Simulation summary

PET-MAD-S 1.6 (machine-learned potential) gives wurtzite Si₀.₅Ge₀.₅ (-0.75% [11̄00] uniaxial strain) a volume of 21 Å³ per atom.
MACE-MPA-0 (machine-learned potential) gives ScAl₃C₃ [P6₃/mmc] a volume of 12 Å³ per atom. Measurements on it find a volume of 11.68 Å³/atom (diffraction).